Calculated properties

Ge2 Sb1 Sc1 Te5 (P3m1, #156) (+1% [112̄0] uniaxial strain, lateral dimensions fixed) was studied in rev-vdW-DF2, where its computed minimum direct band gap equals 0.416 eV. Within PBE+D4, Al1 In1 O3 (R32, #155) (-3% (0001) biaxial strain) is found to have a computed minimum direct band gap of 3.152 eV. Within DFT-r2SCAN, vysotskite (palladium sulfide) is found to have a volume per atom of 17.4 Å^3/atom. Experimentally, PdS (P42/m) has a volume of 17.08 Å³/atom (diffraction). Within DFT-PBE, Be15Cr6Pd8 (I-42m) is found to have a volume per atom of 11.2 Å^3/atom. Pb3 S1 Te2 (I4/mmm, #139) (-1.6% (001) biaxial strain) was studied in DFT-r2SCAN, where its unit-cell edge length a equals 4.442 Å, its unit-cell parameter c equals 19.08 Å, its ρ equals 8.019 g/cm3, its nearest-neighbor distance averaged over all atoms equals 3.053 Å, its minimum first-shell distance around S equals 2.958 Å and its maximum first-shell bond length around sulfur equals 3.141 Å. H1 I2 K3 (P4/mmm, #123) (at the lattice parameters of Rb₃HI₂) was studied in HSE06@PBE, where its computed minimum direct band gap equals 4.394 eV. rhombohedral perovskite LaNiO₃ was studied in DFT-PBE, where its density of states within about 0.2 eV of the Fermi energy equals 0.332 states/eV per atom, its spin polarisation near the Fermi level equals -28.67 % and its maximum atom-resolved spin moment equals 0.466 μB. A 2D slab of niobium diselenide (NbSe₂) was studied in DFT-PBE, where its unit-cell edge length a equals 3.482 Å, its nearest-neighbor distance averaged over all atoms equals 2.615 Å, its geometric thickness (center to center of the outermost atoms) equals 3.344 Å, its minimum first-shell distance around Se equals 2.615 Å and its maximum first-shell bond length around selenium equals 2.615 Å. Within DFT-HSE06, Ag2 F12 Hf1 Mo1 (Cmmm, #65) (remark: doubtful: the step to a band edge, which was taken from another method's bands, may not hold here) is found to have a computed minimum direct band gap of 0.762 eV. In3 N4 Sc1 (Pm, #6) (at the lattice parameters of In₃AlN₄) was studied in DFT-PBEsol, where its nearest-neighbor distance averaged over all atoms equals 2.073 Å and its Sc-site bond length averaged over the 4 nearest neighbours equals 2.047 Å. Within PW91, As2 Ga2 In1 Sb1 (Cm, #8) (remark: doubtful: it includes the strain energy of another functional's geometry) is found to have an E_f of -0.25 eV atom⁻¹. Ga1 In3 S1 Se3 (P3m1, #156) ([11̄00]–[0001] shear strain: +6.75%) was studied in PBE+D3(BJ), where its computed minimum direct band gap equals 0.372 eV.